DFT results

According to SevenNet-l3i5 (machine-learned potential), ScIr2Ga (space group Fm-3m, #225) (under biaxial strain of +1% in the (110) plane) (remark: without LO-TO splitting) has a top zone-centre optical mode of 227 cm^-1.
According to PET-OMat-S (machine-learned potential), RbMg4P2As (space group P4/mmm, #123) (remark: without LO-TO splitting) has a top zone-centre optical mode of 339 cm^-1.
According to PBEsol, V2PdAsS4 (space group P-3m1, #164) (remark: without LO-TO splitting) has a top zone-centre optical mode of 521 cm^-1.
At the PET-MAD-S 1.6 (machine-learned potential) level, Au2CuIn2Sn (space group R3m, #160) (remark: without LO-TO splitting) shows a top zone-centre optical mode of 169 cm^-1.
At the PBEsol level, MgCd2ZnO4 (space group R3m, #160) (remark: without LO-TO splitting) shows a top zone-centre optical mode of 589 cm^-1.
According to r2SCAN, B3 beryllium sulphide (remark: without LO-TO splitting) has a top zone-centre optical mode of 556 cm^-1.
According to r2SCAN, InGa3N4 (space group R3m, #160) (remark: without LO-TO splitting) has a top zone-centre optical mode of 729 cm^-1.
According to r2SCAN, Nb3Ge5As (space group C2, #5) (remark: without LO-TO splitting) has a top zone-centre optical mode of 261 cm^-1.
At the PBEsol level, Cs2CaSe2 (space group Ibam) (remark: without LO-TO splitting) shows a top zone-centre optical mode of 272 cm^-1.
At the SevenNet-0 (machine-learned potential) level, RbNaI2O6 (space group Pm, #6) (remark: without LO-TO splitting) shows a top zone-centre optical mode of 779 cm^-1.
According to PBEsol, PdAuZn (space group I4mm, #107) (under biaxial strain of +0.75% in the (001) plane) (remark: without LO-TO splitting) has a top zone-centre optical mode of 201 cm^-1.
According to PBEsol, Pb2CaMoO6 (space group C2/m, #12) (in the Ba2CaMoO6 lattice) (remark: without LO-TO splitting) has a top zone-centre optical mode of 727 cm^-1.
According to MACE-MPA-0 (machine-learned potential), MgCdPd3Si (space group R3m, #160) (under uniaxial strain of +0.8% in the [1-100] direction) (remark: without LO-TO splitting) has a top zone-centre optical mode of 329 cm^-1.
At the PBEsol level, VWPt2 (space group Cmmm) (remark: without LO-TO splitting) shows a top zone-centre optical mode of 221 cm^-1.
According to r2SCAN, Ba2Cu2CoO2Se2 (space group I4/mmm, #139) (remark: doubtful: the run may have ended in a false, metastable or unconverged electronic or spin state; without LO-TO splitting) has a top zone-centre optical mode of 430 cm^-1.
According to SevenNet-l3i5 (machine-learned potential), Ti2VMoC4 (space group R3m, #160) (remark: without LO-TO splitting) has a top zone-centre optical mode of 738 cm^-1.
At the PBEsol level, AlHf4N4 (space group I4/m, #87) (remark: without LO-TO splitting) shows a top zone-centre optical mode of 564 cm^-1.
At the r2SCAN level, MgCd3S2Se2 (space group R3m, #160) (in the MgPb3S2Se2 lattice) (remark: without LO-TO splitting) shows a top zone-centre optical mode of 269 cm^-1.
Experiment gives unstrained Mg2Si (Fm-3m) a highest zone-centre phonon of 266.9 cm⁻¹ (300 K, infrared-active TO mode). According to r2SCAN, Mg2Si (magnesium silicide) (space group Fm-3m, #225) (under uniaxial strain of -1% in the [111] direction) (remark: without LO-TO splitting) has a top zone-centre optical mode of 298 cm^-1.
At the HSE06 level, Cu2ZnBr4 (space group P-42m, #111) (pressure: 3 GPa) (remark: without LO-TO splitting) shows a top zone-centre optical mode of 222 cm^-1.
According to AM05, Pd5In (space group P-62m, #189) (remark: without LO-TO splitting) has a top zone-centre optical mode of 213 cm^-1.
At the PBEsol level, La2Pd2GeAs (space group P-6m2, #187) (remark: without LO-TO splitting) shows a top zone-centre optical mode of 216 cm^-1.
According to HISS, MgScCuSn (space group F-43m, #216) (in the MgScPdSn lattice) (remark: without LO-TO splitting) has a top zone-centre optical mode of 224 cm^-1.
According to PET-OMat-S (machine-learned potential), Mg2BeHgS4 (space group R3m, #160) (remark: without LO-TO splitting) has a top zone-centre optical mode of 610 cm^-1.
According to PBEsol, PtCdAg2 (space group P-6m2) (remark: without LO-TO splitting) has a top zone-centre optical mode of 180 cm^-1.
According to r2SCAN, RbIn2 (space group Imma, #74) (in the CsIn2 lattice) (remark: without LO-TO splitting) has a top zone-centre optical mode of 100 cm^-1.
According to vdW-DF-C09, Mg5Se2Te3 (space group I-4m2) (remark: without LO-TO splitting) has a top zone-centre optical mode of 309 cm^-1.
At the PET-OMAD-S (machine-learned potential) level, CdAs2 (cadmium diarsenide) (space group Pna21, #33) (remark: without LO-TO splitting) shows a top zone-centre optical mode of 255 cm^-1.
According to HISS, TiGa2Al3 (space group P-4m2, #115) (remark: without LO-TO splitting) has a top zone-centre optical mode of 347 cm^-1.
According to PET-OMAD-S (machine-learned potential), Ba2MgB2O6 (space group R-3m, #166) (remark: without LO-TO splitting) has a top zone-centre optical mode of 1207 cm^-1.
Measurements on NbTe2 (monoclinic distorted 1T, C2/m) at ambient pressure find a highest zone-centre phonon of 254.1 cm⁻¹ (Raman spectroscopy). According to BEEF-vdW, 1T-niobium ditelluride (space group P-3m1, #164) (pressure: 2 GPa) (remark: without LO-TO splitting) has a top zone-centre optical mode of 258 cm^-1.
At the PBEsol level, W4Mo3 (space group R3m) (remark: without LO-TO splitting) shows a top zone-centre optical mode of 236 cm^-1.